Within DFT-r2SCAN, HoNaRbKF6 (space group P42/mmc, No. 131) is found to have a largest local magnetic moment (spin contribution) of 3.885 μB. Within DFT-r2SCAN, CrBaS2 (space group P4/nmm, No. 129) (↑↑↓↓ spin order) is found to have a largest local magnetic moment (spin contribution) of 3.222 μB and a magnetic energy difference ΔE vs. the FM-start calculation of 72.32 meV per Cr atom. GaFeO3 (space group P63/mmc, No. 194) (↑↑↓↓ spin order) was studied in r2SCAN-L, where its largest local magnetic moment (spin contribution) equals 4.053 μB and its energy relative to the FM-initialized state equals -1.574 meV per Fe atom. As measured, GaFeO3 (Pna21) has an ordered moment of 3.9 μB (for Fe, Fe1 site). Ba3FeSn2O9 (space group P-3m1) (at 10 GPa) was studied in sX-LDA, where its largest local magnetic moment (spin contribution) equals 4.403 μB. Within DFT-HSE06, MnAsS4 (space group C2/m) (spins 120° spiral) is found to have a largest local magnetic moment (spin contribution) of 3.138 μB. CaVO2 (space group C2/m) was studied in DFT (LDA), where its largest local magnetic moment (spin contribution) equals 1.775 μB. FeS6F2 (space group P-1, No. 2) (ferromagnetic (010) planes stacked antiferromagnetically) was studied in MS0, where its largest local magnetic moment (spin contribution) equals 3.615 μB. Within BEEF-vdW, WCuO3F2 (space group P21/m, No. 11) is found to have a largest local magnetic moment (spin contribution) of 0.683 μB.